Computed values

| formula | symmetry | case | measured | functional | remark | magnetization M [Bohr magnetons per atom] |
|---|---|---|---|---|---|---|
| ordered Cu2Zn0.5Cd0.5O4 | F-43m | - | - | DFT (r2SCAN) | - | 0.57 |
| Co5Ge3 | Cmmm | ε_biax = -1.2% in the (010) plane | - | DFT-PBEsol | - | 0.08 |
| CrPd2Ag | P4/mmm | 8 GPa | - | DFT (r2SCAN) | - | 0.92 |
| Rb3ReH6 | Fm-3m | at the lattice parameters of Cs3ReH6 | - | SCAN | - | 0.20 |
| MnPd4Cu3Ni | Fmm2 | - | - | DFT (LDA) | - | 0.51 |
| L12 Fe3Ga | - | [111] axis strained uniaxially by -0.75% | - | DFT (LDA) | - | 1.61 |
| Be5Fe | F-43m | [001] axis strained by +3%, remaining dimensions unchanged | - | DFT-PBEsol | - | 0.24 |
| VFeNi2 | P4/mmm | +1% (001) biaxial strain, out-of-plane dimension fixed | - | DFT-PBEsol | doubtful | 0.22 |
| triiron boride | Pnma | - | - | hybrid DFT (HSE06) | - | 1.90 |
| rambergite (manganese sulfide) | - | 1.5 GPa | - | DFT-PBEsol | not the ground state | 2.41 |
| Co3NiCu2 | P4mm | +1% biaxial strain in the (001) plane | - | PBEsol+SOC | - | 0.89 |
| BaCo2Si | P63/mmc | ε_biax = -1.2% in the (0001) plane | - | HSE12 | - | 0.94 |
| CoZn | P4/mmm | - | - | vdW-DF-cx | doubtful | 0.53 |
| Ni7Cu2 | P-31m | - | - | DFT-PBEsol | - | 0.40 |
| cubic BaFeO3 | - | [001] axis strained uniaxially by +2.4% | unstrained BaFeO3 (cubic perovskite, Pm-3m): saturation moment per atom = 0.7 μB (powder, in a saturating field, magnetisation) | DFT-PBEsol | - | 0.71 |
| Mn4CoIr7Al4 | P-43m | - | - | DFT (r2SCAN) | - | 1.02 |
| CsAgRuCl6 | P312 | - | - | HLE17 | - | 0.22 |
| V3FeAl2C2 | P3m1 | +2% (0001) biaxial strain, out-of-plane dimension fixed | - | SOGGA | - | 0.23 |
| Tm3PbC | Pm-3m | - | - | hybrid DFT (HSE06) | - | 1.22 |
| CrVZrN3 | P3m1 | - | - | SOGGA11 | - | 0.38 |
| plutonium monoantimonide | Fm-3m | - | saturation moment per atom = 0.34 μB (single crystal, 5 K, SQUID magnetization) | hybrid DFT (HSE06) | - | 2.54 |
| CsCl-type CoFe | - | [001] axis strained uniaxially by +0.8% | unstrained CoFe (Pm-3m): saturation moment per atom = 2.42 μB (ordered alloy) | HSE12s | - | 2.50 |
| MnFe2Ga3 | Cmmm | - | - | DFT-PBEsol | - | 0.98 |
| Rh2Co | C2/m | - | - | DFT (r2SCAN) | - | 1.18 |
| NbCo4Ti5 | P4/mmm | at 3 GPa | - | DFT (r2SCAN) | doubtful | 0.33 |
| cubic potassium hexabromoosmate | - | [111] axis strained uniaxially by +2% | - | DFT (LDA) | - | 0.22 |
| Pt4Ni5 | I4/mmm | - | - | DFT (r2SCAN) | - | 0.63 |
| Pd6NiAu | P4/mmm | FM state | - | DFT-PBEsol | doubtful | 0.19 |
| Eu2Zn7Al | P-4m2 | - | - | DFT (r2SCAN) | - | 1.41 |
| Gd2Co2B3C | P1 | 6 GPa | - | hybrid DFT (HSE06) | - | 2.06 |
| manganese mononitride | I4/mmm | ε_biax = +1% in the (100) plane | - | mBEEF | - | 0.00 |
| TaTi2 | Fd-3m | - | - | WC | - | 0.52 |